B1 indium arsenide, uniaxial ε_[110] = -4.5%, ε_⊥ = 0 by HISS -> calculated band gap 0.00 eV [expt.: unstrained InAs (phase not stated): band gap = 0.36 eV (300 K, thermal band gap)]
FeMnNb4Ta4 [Cmmm], uniaxial strain ∥ [010]: +0.8% by GGA-PBEsol -> calculated band gap 0.00 eV
antifluorite lithium oxide, uniaxial strain ∥ [111]: +3% by GGA-PBEsol -> calculated band gap 4.79 eV [expt.: unstrained Li2O (Fm-3m): band gap = 8.0 eV]
AlVO4 [F-43m], -2% biaxial strain in the (001) plane by DD-RSH-CAM -> calculated band gap 8.21 eV